Calculated properties

r²SCAN run on K4AuTlSn3 [P1] finished: formation energy = -0.3 eV/atom
r2SCAN+rVV10 run on rhombohedral U₂BiSb [R3̄m, No. 166] finished: formation energy = -0.5 eV/atom
r2SCAN+U run on rhombohedral SrFe₂O₄ [R3̄m, No. 166] finished: formation energy = -2.1 eV/atom
r²SCAN run on Ti2Ta2AlC3 [P63/mmc] finished: formation energy = -0.8 eV/atom
r²SCAN run on hexagonal LuTi₃ [P6₃/mmc, No. 194] finished: formation energy = 0.1 eV/atom
r2SCAN+rVV10 run on orthorhombic K₃Ba₂SrBi₃ [Imm2, No. 44] finished: formation energy = -0.8 eV/atom
r2SCAN+U run on monoclinic Ba₂CrF₆ [P2₁/c, No. 14] finished: formation energy = -3.6 eV/atom
r2SCAN+rVV10 run on Bi3O4Br2 [Cmmm], no spin finished: formation energy = -1.2 eV/atom
r2SCAN+U run on Cr5O4F8 [Cm] finished: formation energy = -2.7 eV/atom
HSE run on LiGeBO3 [P-3] finished: formation energy = -2.0 eV/atom
r²SCAN run on Rb2PH2 [Cm] finished: formation energy = -0.4 eV/atom
r2SCAN+U run on Mn2CrO6 [P1] finished: formation energy = -1.9 eV/atom
HSEsol run on RaAl2Se4 [I422] finished: formation energy = -1.5 eV/atom
r2SCAN+rVV10 run on tetragonal CsAg₂As [P4/nmm, No. 129] finished: formation energy = -0.3 eV/atom
r2SCAN+rVV10 run on KSiO(OH)3 [R3] finished: formation energy = -1.9 eV/atom
r²SCAN run on monoclinic BaCuP₇ [P2₁, No. 4] finished: formation energy = -0.4 eV/atom
r2SCAN+rVV10 run on hexagonal FrCsTe [P6̄2m, No. 189] finished: formation energy = -1.2 eV/atom
GGA-PBE run on SnSe [Cmcm] finished: formation energy = -0.4 eV/atom; vs expt.: formation enthalpy = -94.5 kJ/mol, or -0.49 eV/atom (β, 298 K)
r²SCAN run on HfSnF6 [Fm-3m] finished: formation energy = -3.4 eV/atom
r2SCAN+U run on NaMnF4 [C2/c] finished: formation energy = -2.9 eV/atom
r²SCAN run on MnZn2As2 [P-3m1] finished: formation energy = -0.3 eV/atom
r²SCAN run on LiSn4S8 [P-3m1] finished: formation energy = -0.6 eV/atom
r2SCAN+rVV10 run on orthorhombic Cs₂CuCl₄ [Pnma, No. 62] finished: formation energy = -1.7 eV/atom
r2SCAN+rVV10 run on cubic KF [Fm3̄m, No. 225], without spin polarization finished: formation energy = -3.0 eV/atom; vs expt.: KF (Fm-3m): formation enthalpy = -567 kJ/mol (298.15 K, National Bureau of Standards evaluated thermochemical data)